First-principles data

Crystal, Symmetry, System, Method, Volume [Å³ per atom], experimental value
silicon (Si), "C2/m, No. 12", +1.5% biaxial strain in the (001) plane, GGA-PBEsol, 21.2, unstrained Si (Fd-3m): volume 20.02 Å³/atom (diffraction)
ZnHg₃Te₄, "Amm2, No. 38", -, HSE, 35.5, -
ferroelectric lithium niobate, -, at 12 GPa, PET-OMat-S (machine-learned potential), 10.1, "LiNbO3 (R3c) at ambient pressure: volume 10.63 Å³/atom (293 K, diffraction)"
Sc₂Co₄BCSi₂, "Amm2, No. 38", -, PET-OMat-S (machine-learned potential), 11.5, -
thortveitite-type yttrium disilicate, -, +1% biaxial strain in the (001) plane, r²SCAN, 13.1, "unstrained Y2Si2O7 (C2/m): volume 12.92 Å³/atom (280 K, diffraction)"
Au₄Al, "Cmmm, No. 65", -, GGA-PBEsol, 17.7, Au4Al (P213): volume 16.59 Å³/atom (diffraction)
lithium hafnium chloride (Li₂HfCl₆), "R3̄, No. 148", -3% uniaxial strain along [11-20], r2SCAN+D3(BJ), 21.9, -
Ca₂Pd₄SiGeAs₂, "Amm2, No. 38", -, GGA-PBEsol, 18.0, -